First-principles data

ZrSnS2Te2 (space group P3m1), -0.75% uniaxial strain along [11-20]; HISS; density of states within about 0.2 eV of the Fermi energy 0.156 states/eV per atom
ZnPSe2S (space group P-1); HSE06+D3(BJ); theoretical direct band gap 2.888 eV
Ga3BP4 (space group R3m), at 20 GPa; HSE06; theoretical direct band gap 1.884 eV
ZnAg₂SiO₄ (space group No. 7), +1% axial strain in the [001] direction; HSE06; cell volume per atom 13.2 Å³/atom [observed: unstrained ZnAg2SiO4 (Pc): volume 12.98 Å³/atom (diffraction)]
CsNaCdO2 (space group C2/m); WC; theoretical direct band gap 1.318 eV
Nb4AsP3 (space group C2), -1.5% biaxial strain in the (001) plane; PBEsol (remark: without LO-TO splitting); ω_max(Γ) 425 cm^-1
SnSi2 (space group I-4m2), -2% biaxial strain in the (001) plane; LDA; strain energy 7.860 meV/atom; direction-averaged in-plane stress σip (positive for tension) -2.685 GPa
Heusler InPd₂Gd; optB88-vdW+U; cell volume per atom 20.0 Å³/atom [observed: volume 19.27 Å³/atom (diffraction)]